DFT results

| Formula | Space group | System | Method | Remark | Result | measured |
|---|---|---|---|---|---|---|
| rhombohedral Ag6 F8 Sr1 | R-3 | uniaxially strained by -3% along [1-100] | PBEsol | - | atomic volume 15.2 Å³/atom | - |
| tetragonal Hf1 Ni6 Sn1 | P4/mmm | - | r2SCAN | - | atomic volume 12.6 Å³/atom | - |
| HfTa2Pt2S10 | C2/m | -1.5% biaxial strain in the (100) plane | TM | - | mean density of states in a window of roughly ±0.4 eV centred on EF 0.278 states/eV per atom | - |
| orthorhombic Al1 O4 W1 | Cmmm | +2% equibiaxial strain in (001) | PBEsol | - | atomic volume 10.2 Å³/atom | unstrained Al1 O4 W1 (C2/m): volume = 9.78 Å³/atom (diffraction) |
| antiperovskite Ca3AuN | - | uniaxially strained by +1.2% along [001] | MS-PBEl | - | mean density of states in a window of roughly ±0.2 eV centred on EF 0.538 states/eV per atom; energy difference ΔE with respect to the unstrained lattice 0.954 meV/atom; σ_uniaxial (tensile > 0) 1.138 GPa | - |
| monoclinic Mo1 W5 | C2/m | - | vdW-DF-cx | doubtful: it includes the strain energy of another functional's geometry | formation energy 0.00 eV/atom | - |
| monoclinic S5 Se3 Sn3 Ta1 | Pm | - | SOGGA | doubtful: it includes the strain energy of another functional's geometry | formation energy -0.52 eV/atom | - |
| HfSe2Br2 | C2/m | - | GW (G₀W₀@PBEsol) | - | theoretical E_gap 2.38 eV | - |
| cubic BaNbO3 | - | - | r²SCAN-L | - | mean density of states in a window of roughly ±0.2 eV centred on EF 0.263 states/eV per atom | - |
| rhombohedral ordered PbS0.25Se0.75 | R-3m | - | PBEsol | - | theoretical minimum direct band gap 0.170 eV | - |
| tetragonal Cu4 Pd1 | I4/m | uniaxially strained by +1.5% along [001] | MACE-MPA-0 (machine-learned potential) | - | energy difference ΔE with respect to the unstrained lattice 0.644 meV/atom; σ_uniaxial (tensile > 0) 1.107 GPa | - |
| tetragonal Cl4 Cu1 Sc1 | I-4 | - | r2SCAN | doubtful: two programs disagree under PBEsol | a 5.511 Å | - |
| trigonal Bi2 Co1 O6 | P-31m | uniaxially strained by +0.8% along [0001] | r2SCAN | - | lowest zone-center optical phonon frequency (negative if imaginary) 29.65 cm-1 | - |
| trigonal In3 Pd2 | P-3m1 | uniaxially strained by +2.4% along [0001] | MACE-MPA-0 (machine-learned potential) | without LO-TO splitting | highest optical phonon frequency at Γ 152 cm-1 | - |
| SrLiBi | P-6m2 | - | PBEsol | - | shear modulus (VRH average) 21.30 GPa; E_Hill 51.83 GPa; C11 71.19 GPa; C12 17.30 GPa; C13 8.64 GPa | - |
| V2AlC | R-3m | on the lattice of Ti2AlC | r2SCAN | - | room-temperature resistivity 65.6 μΩ cm | unstrained V2AlC (211 MAX phase, P63/mmc): resistivity = 25 μΩ cm (300 K) |
| orthorhombic Mn1 O6 Pd2 Pt1 | Cmmm | - | HSE06 | doubtful: the cell and its end members may not have kept one structure | formation energy referenced to the Cmmm phases of MnPt3O6 and MnPd3O6 44.39 meV/atom | - |
| trigonal Au2 Ca1 Ga2 Sc1 | P-3m1 | fixed SrScAu2Ga2 cell | HSE06 | - | mean density of states in a window of roughly ±0.2 eV centred on EF 0.365 states/eV per atom | - |
| L12 TiPd3 | Pm-3m | - | r²SCAN+rVV10 | - | atomic volume 14.7 Å³/atom | volume = 13.94 Å³/atom (diffraction) |
| scheelite-type BaMoO4 | I4_1/a | +0.75% equibiaxial strain in (001) | PET-OMat-S (machine-learned potential) | - | energy difference ΔE with respect to the unstrained lattice 0.552 meV/atom; mean biaxial stress (tension positive) 0.671 GPa | - |
| Heusler MnCo2Si | Fm-3m | +1% equibiaxial strain in (001) | r2SCAN | - | mean density of states in a window of roughly ±0.2 eV centred on EF 0.284 states/eV per atom; average vF 5.583 10⁵ m/s; DOS spin polarization near EF 98.47 %; largest on-site spin moment 3.164 μB; energy difference ΔE with respect to the unstrained lattice 2.157 meV/atom; mean biaxial stress (tension positive) 3.289 GPa | unstrained MnCo2Si (L21, Fm-3m): ordered moment = 3.6 μB (for Mn) |
| In3AlP2As2 | P3m1 | - | GFN1-xTB (tight binding) | - | lowest zone-center optical phonon frequency (negative if imaginary) 20.70 cm-1 | - |
| orthorhombic K2 Pt1 S2 | Cmc2_1 | - | PBEsol | - | me* 0.71 m0 | - |
| rhombohedral C1 Hf2 Sn1 | R3m | - | r²SCAN+SOC | - | theoretical E_gap 0.00 eV | - |
| monoclinic Cu1 Ga1 Hg2 Te4 | Cm | - | HISS | - | me* 0.08 m0 | - |
| tetragonal Cu1 Nb1 Ni2 | P4/mmm | - | r2SCAN | - | density ρ 8.970 g/cc; mean nearest-neighbour (NN) spacing 2.544 Å; a 4.164 Å; unit-cell edge length c 2.924 Å; average distance from the Ni site to its 12 nearest neighbors 2.674 Å | - |
| YCrF6 | Fm-3m | on the lattice of YTiF6 | r²SCAN+rVV10 | - | largest on-site spin moment 2.569 μB | - |
| Mo6IrPt | P4/mmm | - | PBEsol | - | mean density of states in a window of roughly ±0.2 eV centred on EF 0.919 states/eV per atom; shear modulus (VRH average) 116.8 GPa; E_Hill 309.4 GPa; C11 383.6 GPa; C12 250.7 GPa; C13 247.3 GPa | - |
| cubic Ir3 Mn1 | Pm-3m | - | rMS-RPBEl | - | total magnetic moment per atom 0.55 μB/atom | - |
| rhombohedral Al4 As1 P2 Sb1 | R3m | - | PET-OMat-S (machine-learned potential) | - | shear modulus (VRH average) 35.39 GPa; E_Hill 90.09 GPa; C11 115.7 GPa; C12 39.20 GPa; C13 37.26 GPa; C33 137.6 GPa | - |
| monoclinic Au2 Cu1 Fr1 Se2 | C2/m | uniaxially strained by -1% along [010] | r2SCAN | - | a 9.242 Å; b-axis lattice constant 6.492 Å; unit-cell edge length c 6.495 Å; density ρ 7.180 g/cc; mean nearest-neighbour (NN) spacing 2.586 Å; minimum distance from Fr to its nearest neighbors 3.723 Å | - |
| tetragonal Nb2 Si2 Zr1 | P4/mbm | - | PET-OMAD-S (machine-learned potential) | - | shear modulus (VRH average) 100.6 GPa; E_Hill 248.8 GPa; C11 304.9 GPa; C12 81.74 GPa; C13 96.86 GPa; C33 258.6 GPa | - |